Computed values

* Pt1 S2 Se2 Sn1 in P3m1, selenium-site phosphorus (site 1 of 2), on 1 of 8 sublattice sites: HSE06 (remark: doubtful) cell spin magnetic moment 1 Bohr magnetons
* β-CsCl, neutral vacancy on the chlorine sublattice, 32-atom cell, Cs-rich growth conditions: PBEsol energy of formation 0.32 eV
* Al1 In2 P3 in P3m1, (11-20) surface plane, film thickness 4.1 Å: HSE06 calculated direct gap E_g,dir 2.862 eV
* Cd1 Mg1 Te3 Zn1 in P3m1, (11-20) surface plane, film thickness 4.5 Å: PBE surface energy γ 0.19 J/m2
* C2 Si1 W1 in R3m, neutral vacancy on the silicon sublattice, periodic cell with 28 atoms: PBE mean density of states in a window of roughly ±0.4 eV centred on E_F 0.374 states/eV per atom
* rock-salt YN in Fm-3m: r2SCAN calculated direct gap E_g,dir 1.003 eV; vs measured: smallest direct gap = 1.45 eV (powder, optical absorption edge)
* TiNi2Al in Fm-3m, neutral Ni vacancy, 32-atom cell, from the pure elements: r2SCAN (remark: doubtful: it includes the strain energy of another functional's geometry) energy of formation 1.43 eV
* fcc Cu, (111) surface plane, film thickness 4.1 Å: PBE+D3 work function Φ 4.74 eV; vs measured: work function = 4.94 eV (fcc, (111) face, photoemission spectral width with He I)